Experiment gives LiBiF6 (R-3) a volume of 13.55 Å³/atom (diffraction). When lithium hexafluorobismuthate (R-3) is calculated with HSE06+D3, the mean atomic volume is 13.2 Å^3/atom.
When Zn3Al2As4 (P-42m) is calculated with r²SCAN+rVV10, the formation enthalpy is -0.32 eV atom⁻¹.
We ran r2SCAN on a (211)-oriented SrY2Ge4O12 surface (P4/nbm) (remark: perhaps lowered by a distortion) and found that its surface energy γ is 1.26 J/m².
We ran r2SCAN on LaRh2Al3 (P6/mmm) and found that its bulk modulus B is 125 GPa.
When a (210)-oriented In3AlN4 surface (Pmn2_1) is calculated with the study of adsorption in HSE06+D4 (starting from r²SCAN's structures), the HSE06-D4 Ead of O is 1.63 eV, the HSE06-D4 Ead of S is -0.80 eV and the ΔE_O* − ΔE_S* at the HSE06-D4 level is 2.43 eV.
We ran HSE06 on Cd4Te3Se (P6_3mc) and found that its computed bandgap is 1.48 eV.
We ran r²SCAN+U, scaled to measurement on MgBe2(PO4)2 (C2/c) and found that its photoluminescence (PL) emission energy of divalent manganese from r2SCAN with a Hubbard U correction is 2.34 eV.
We ran r2SCAN on BaSr16Zn7W8O48 (P-1) and found that its mean atomic volume is 12.9 Å^3/atom.